## tetragonal Ga2Fe4VTa [I4/mmm, tetragonal]
MACE-MPA-0 (machine-learned potential) results
volume: 12.6 Å³ per atom

## cubic indium nitride
DFT (r2SCAN) results
mean lattice thermal conductivity at 300 K: 117.6 W/(m K)
mean lattice thermal conductivity at 300 K with a single isotope of each element: 119.1 W/(m K)
experimental value: InN (P63mc): thermal conductivity = 1.2 W/(cm K), or 120 W/(m K)

## zinc-blende gallium nitride [F-43m, cubic]
optB88-vdW results
calculated band gap: 1.82 eV
experimental value: band gap = 3.3 eV (zincblende, 0 K, direct)

## rhombohedral Al2Ga4InAs7 [R3m, rhombohedral]
DFT (r2SCAN) results
hole mass (harmonic mean over directions): 0.212 m_e

## rhombohedral AlIn4As3Sb2 [R3m, rhombohedral], -1.5% (0001) biaxial strain
DFT (r2SCAN) results
remark: without LO-TO splitting
highest zone-center phonon: 321 cm⁻¹

## tetragonal PdNbZr2 [P4/mmm, tetragonal]
r2SCAN-L results
volume: 19.5 Å³ per atom

## monoclinic W2VN3 [Cm, monoclinic]
TASK results
density of states within about 0.2 eV of the Fermi level: 0.501 states/eV per atom

## SrCaSb [I4/mmm], at 2 GPa
DFT-PBEsol results
calculated band gap: 0.00 eV

## AcLaTl2Se2S2 [P2/m], +2.25% shear strain between [010] and [100]
DFT-PBEsol results
energy relative to the unstrained cell: 1.173 meV/atom
shear stress: 0.547 GPa

## hexagonal AgNiNb [P63/mmc, hexagonal]
hybrid DFT (HSE06) results
formation energy: 0.20 eV per atom

## K2PdS2 [Immm]
HSE06@PBE results
calculated band gap: 2.21 eV

## monoclinic Cu2Ba2STeSe [Cm, monoclinic], -1% (001) biaxial strain
DFT (r2SCAN) results
volume: 25.9 Å³ per atom

## tetragonal AgCoBa2C [P4/mmm, tetragonal]
hybrid DFT (HSE06) results
bulk modulus: 52 GPa

## ZnSiO3 [R3c]
DFT (LDA) results
calculated band gap: 4.05 eV

## tetragonal CuNa4KO2Se [P4/mmm, tetragonal]
r2SCAN+rVV10 results
calculated smallest direct gap: 1.998 eV

## orthorhombic Ag3Ni5 [Cmmm, orthorhombic]
DFT-PBEsol results
magnetic moment: 0.26 μB per atom

## tetragonal In2Au [I4/mcm, tetragonal]
hybrid DFT (HSE06) results
lowest optical phonon at the zone centre (negative if imaginary): 38.03 cm⁻¹

## tetragonal GaZr2 [I4/mcm, tetragonal]
hybrid DFT (HSE06) results
formation energy: -0.52 eV per atom
experimental value: formation enthalpy = -160.2 kJ/mol (powder, high-temperature direct synthesis calorimetry)

## Cu3Zn [P-6m2]
hybrid DFT (HSE06) results
formation energy: -0.03 eV per atom
experimental value: Cu3Zn (phase not stated): formation enthalpy = -30.1 kJ/mol (298 K)

## rhombohedral La2SH4 [R-3m, rhombohedral]
PET-OMat-S+D3(BJ) (machine-learned potential) results
bulk modulus: 75 GPa

## rhombohedral Zr2GeC [R3m, rhombohedral]
MACE-MPA-0 (machine-learned potential) results
volume: 16.5 Å³ per atom

## hexagonal Zn2Mg3Ca3 [P-62m, hexagonal]
PET-OMAD-S (machine-learned potential) results
remark: without LO-TO splitting
highest zone-center phonon: 209 cm⁻¹

## trigonal Ga5B3N6As2 [P3m1, trigonal]
DFT (r2SCAN) results
remark: without LO-TO splitting
highest zone-center phonon: 1070 cm⁻¹

## B3 zinc oxide, sheared by +1.12% between the [001] and [110] axes
DFT (r2SCAN) results
mean lattice thermal conductivity at 300 K: 51.56 W/(m K)
mean lattice thermal conductivity at 300 K with a single isotope of each element: 57.77 W/(m K)
experimental value: unstrained ZnO (wurtzite, P63mc): thermal conductivity = 60 W/(m K) (300 K)